PW91 gives Cs₂SrV₄O₁₂ (P4/mmm, #123) (+3% [001] uniaxial strain) (remark: doubtful) a hole effective mass m_h* harmonically averaged over directions of 3.283 m_e.

r2SCAN predicts that Sn4SSeTe2 (Pm) (+0.8% biaxial strain in the (001) plane) has a maximum distance from Te to its first-shell neighbors of 3.511 angstrom and a strain perpendicular to the (001) plane of -0.909 %.

LDA gives ordered BiTe₀.₅Se₀.₅ (P3m1, #156) (remark: doubtful: the gap is so narrow that the bands may be crossed or inverted) a calculated band gap of 0.07 eV.

PBE+SOC gives L10 AuCu (biaxial ε_∥ = -1%, (001) plane) (remark: doubtful) an average Fermi velocity of 9.736 10⁵ m/s.

optB86b-vdW gives CdZn₂O₃ (Imm2, #44) (biaxial ε_∥ = -0.75%, (001) plane) a calculated lowest direct band-gap energy E_dir of 0.159 eV.

LDA gives Pt a B_0 of 309 GPa. Experimentally, it has a bulk modulus of 278.3 GPa (fcc).

PBEsol predicts that α-LiGaO2 (R-3m) (+2.4% uniaxial strain along [11-20]) has an elastic strain energy of 4.033 meV/atom and a uniaxial stress (tension positive) of 6.251 GPa.

PBE+D3(BJ) gives BiTaS₂Se₂ (P3m1, #156) (under an applied pressure of 1.5 GPa) a mean atomic volume of 21.6 Å^3/atom.

PBEsol predicts that InGaNSb (R3m, #160) has a mean atomic volume of 21.8 Å^3/atom.

PET-OMAD-S (machine-learned potential) predicts that BaAlBO3F2 (P-62c) (-1.5% biaxial strain in the (0001) plane) has a mean atomic volume of 11.8 Å^3/atom. Experiment gives unstrained BaAlBO3F2 (P63/m) a volume of 12.12 Å³/atom (diffraction).

r2SCAN predicts that Cd₃SnSe₂Te₂ (Pmmm, #47) has a N(E) within ~0.2 eV of E_F of 0.148 states/eV per atom.

PBE+U gives RbK₅Cr₂O₇ (Pc, #7) a net spin moment of 0.00 Bohr magnetons per atom.

SevenNet-0+D3(BJ) (machine-learned potential) predicts that InP (-1.5% [110] uniaxial strain, lateral dimensions fixed) (remark: without LO-TO splitting) has a maximum zone-center phonon frequency (no LO-TO splitting) of 282 cm^-1. Experiment gives unstrained InP (zincblende, F-43m) a highest zone-centre phonon of 308.2 cm⁻¹ (4.2 K, quoted from earlier work).

r2SCAN gives AlB2-type HfB2 (P6/mmm) (+1.6% uniaxial strain along [0001]) a mean atomic volume of 10.0 Å^3/atom. When unstrained HfB2 (P6/mmm) is measured, the volume is 9.90 Å³/atom (diffraction).

r2SCAN gives Ni₃Cu₃Sn₂ (Pmm2, #25) (remark: doubtful: it includes the strain energy of another functional's geometry) an E_f of -0.06 eV per atom.

PBEsol predicts that SnSiO4 (I41md) has an electron effective mass m* of 0.28 m_e.

MACE-MPA-0 (machine-learned potential) predicts that AlTa3 (R-3m) has an E_f of -0.08 eV per atom. As measured, AlTa3 (phase not stated) has a formation enthalpy of -37.2 kJ/mol (298 K, Knudsen effusion mass spectrometry).

PBEsol gives Ti₆GaAs (P6̄m2, #187) (biaxial ε_∥ = -2%, (0001) plane) a strain perpendicular to the (0001) plane of 1.405 %.

r2SCAN gives HfSiO₄ (P2, #3) an electron effective mass m* of 0.61 m_e.

r2SCAN gives SiO₂ (P6₃22, #182) (biaxial ε_∥ = +0.75%, (112̄0) plane) a mean atomic volume of 15.9 Å^3/atom. In experiments on unstrained SiO2 (P3121), the volume is 12.62 Å³/atom (diffraction).

r2SCAN predicts that LaAlSc₂O₆ (P3̄m1, #164) has a mean atomic volume of 13.1 Å^3/atom.

PBE gives PbSi₉ (I4̄, #82) a hole effective mass m_h* harmonically averaged over directions of 0.198 m_e.

PBE gives RuIr (P6̄m2, #187) a density ρ of 17.28 g/cm^3, a mean nearest-neighbour (NN) spacing of 2.690 angstrom, a lattice parameter a of 2.732 angstrom, a unit-cell parameter c of 4.359 angstrom and a shortest interatomic distance involving Ru of 2.690 angstrom.

PBE predicts that Cu₂ZnSnSe₄ (Ama2, #40) has a mean atomic volume of 24.1 Å^3/atom. Measurements on Cu2ZnSnSe4 (I-42m) find a volume of 22.93 Å³/atom (diffraction).